Computed values

According to r²SCAN, Mo3Nb3W2 [P-1] has a unit cell dimension a of 3.199 Å, a lattice constant b of 4.519 Å, a cell parameter along the c axis of 9.522 Å, a calculated density of 11.78 g/cm^3, an avg. NN distance rNN of 2.734 Å and a shortest nearest-neighbor distance of 2.700 Å.

According to SOGGA11, BaCuSr2 [R3m] has an electronic DOS in a window of about ±0.4 eV centered on the Fermi energy of 1.117 states/eV per atom.

According to PBEsol, a neutral Al vacancy in aluminate sodalite Al6Cd4O12S (simulation box of 46 atoms) has a total spin magnetic moment of the cell of 3 Bohr magnetons and a highest spin magnetic moment among all atomic sites of 0.536 Bohr magnetons.

At the r²SCAN level, a neutral S antisite on the As site in As2La6S3Se [C2/m] (36-site supercell, all Δμ = 0 relative to the elemental phases) shows a defect formation energy of -1.0 eV.

According to LDA, Mn replacing Cu in CdCu2GeS3Te [Cm] (1 out of 8) (remark: doubtful: the moment doesn't fit the electron count, so bands are partly filled on this k-mesh) has a total spin magnetic moment of the cell of 4.211 Bohr magnetons and a highest spin magnetic moment among all atomic sites of 3.983 Bohr magnetons.

At the WC level, a (100)-oriented HgMgTe2 surface [Pmn2_1] (thickness t = 4.6 Å) (remark: doubtful: it includes the strain energy of another functional's geometry) shows a surface energy γ of 0.3 J/m².

According to PBEsol, Al2C2Ta [P6_3/mmc] has a unit cell dimension a of 3.107 Å and a cell parameter along the c axis of 14.58 Å.

At the PBEsol level, the neutral Al self-interstitial in AlInPSb [P3m1] (simulation box of 36 atoms) shows an electronic DOS in a window of about ±0.4 eV centered on the Fermi energy of 0.227 states/eV per atom.

At the optPBE-vdW level, a (10-10)-oriented AuCuO2 surface [P6_3/mmc] (thickness t = 5.2 Å) shows a work function of 6.1 eV.

At the r2SCAN+SOC level, a (100)-oriented BaS3 surface [Aea2] (thickness t = 3.4 Å) shows a calculated min. direct gap of 1.393 eV. In experiments on BaS3 (P-421m), the optical gap is 2.6 eV (give or take 0.1, at room temperature, from a Tauc plot of transmittance, on a polycrystalline film).

At the vdW-DF-C09 level, a (110)-oriented MoNb2Ni surface [P4/mmm] (thickness t = 9.1 Å) shows a calculated VBM–CBM gap of 0.0 eV.

At the SOGGA level, B replacing C (next to 6 Ti) in C2TaTi3 [R-3m] (1 out of 8) (remark: doubtful: it includes the strain energy of another functional's geometry) shows a ΔE_sub of 1.1 eV.

At the rVV10 level, Pt3S4Te2 [C2/m] shows an electronic DOS in a window of about ±0.4 eV centered on the Fermi energy of 0.288 states/eV per atom.

According to r2SCAN+rVV10, a neutral Te-on-W antisite (site 3 of 4) in W4STe7 [Cm] (24-atom cell, from the pure elements) has a defect formation energy of 3.3 eV.

According to HSE06, a (100)-oriented CdO2Zn surface [Pna2_1] (thickness t = 11.8 Å) has an E_vac − E_CBM of 4.5 eV.

According to HSE06, a (010)-oriented BaGaO5Ta surface [C2/c] (thickness t = 9.4 Å) has a calculated VBM–CBM gap of 2.6 eV.

According to r2SCAN+rVV10, a (001)-oriented CdMgO2 surface [Pmmn] (thickness t = 12.8 Å) has a calculated min. direct gap of 1.149 eV.

According to PBEsol, Ga substituting for Ge (site 3 of 5) in Sn6Ge5Si5 [P3m1] (1 in 15) has a ΔE_sub of 0.1 eV.

At the PBEsol level, a (100)-oriented AlAsGeSr2 surface [P2_1/m] (thickness t = 14.6 Å) shows an ionization potential (IP) of 3.1 eV.

At the r2SCAN+rVV10 level, Mn2Co4SnPb [P4/mmm] shows an electronic DOS in a window of about ±0.4 eV centered on the Fermi energy of 0.598 states/eV per atom, a degree of spin polarisation around EF of -9.15 %, a highest spin magnetic moment among all atomic sites of 3.537 Bohr magnetons and an excess enthalpy over a mechanical mixture of Fm-3m MnCo2Sn and Fm-3m MnCo2Pb of 1.839 meV atom⁻¹.

According to HSE06, a (10-10)-oriented Nb2Ru3Ti surface [P-3m1] (thickness t = 15.2 Å) (remark: doubtful: the cells may differ in a second way, such as a distortion that only some of them made, so their differences needn't come from the stated change) has an electronic DOS in a window of about ±0.2 eV centered on the Fermi energy of 0.564 states/eV per atom.

At the HSE06 level, a neutral In antisite on the Mn site (site 1 of 2) in GaInMn2O6 [R3] (simulation box of 40 atoms) (remark: doubtful) shows a calculated largest gap near EF of 0.575 eV.

According to r²SCAN, the (11-20) surface of FePt3Ni3 [R3m] (5.3 Å film) has an electronic DOS in a window of about ±0.2 eV centered on the Fermi energy of 0.731 states/eV per atom, a degree of spin polarisation around EF of -45.14 % and a highest spin magnetic moment among all atomic sites of 3.277 Bohr magnetons.

At the r²SCAN level, a (110)-oriented Pd3Te2 surface [Cmcm] (thickness t = 3.7 Å) shows an avg. NN distance rNN of 2.550 Å, a slab thickness between the outermost nuclei of 2.810 Å and a shortest nearest-neighbor distance of 2.537 Å.

At the PBEsol level, Cl replacing S in CsCuS [Cmcm] (1 out of 12) (remark: doubtful) shows a total spin magnetic moment of the cell of 0.249 Bohr magnetons and a highest spin magnetic moment among all atomic sites of 0.009 Bohr magnetons.

At the HSE06 level, a neutral K vacancy (site 2 of 2) in I4K2NaTl [P2/m] (32-site supercell, all Δμ = 0 relative to the elemental phases) (remark: doubtful: it includes the strain energy of another functional's geometry) shows a defect formation energy of 4.1 eV.

At the HSE06 level, the (101) surface of CaLaCo4Ge4 [P4/mmm] (14.8 Å film) shows a calculated VBM–CBM gap of 0.0 eV.

At the BEEF-vdW level, BiCaSbSn2 [P2_1/m] shows an electronic DOS in a window of about ±0.4 eV centered on the Fermi energy of 0.449 states/eV per atom.

According to LDA, a (001)-oriented S2Sc3Se surface [Immm] (thickness t = 11.1 Å) (remark: doubtful: it includes the strain energy of another functional's geometry) has a surface energy γ of 1.5 J/m².

According to HSE06, a neutral Zr vacancy (11-fold site) in Ni3Sn2Zr2 [R3m] (simulation box of 28 atoms) has an electronic DOS in a window of about ±0.4 eV centered on the Fermi energy of 0.356 states/eV per atom.

At the HSE06 level, a neutral Cr vacancy in CrAuF6 [R-3] (32-atom cell, from the pure elements) (remark: doubtful: it includes the strain energy of another functional's geometry) shows a defect formation energy of 11.1 eV.

According to PBEsol+D3, Au4K4SSe7 [Imm2] (remark: doubtful: it includes the strain energy of another functional's geometry) has an E_form of -0.5 eV atom⁻¹.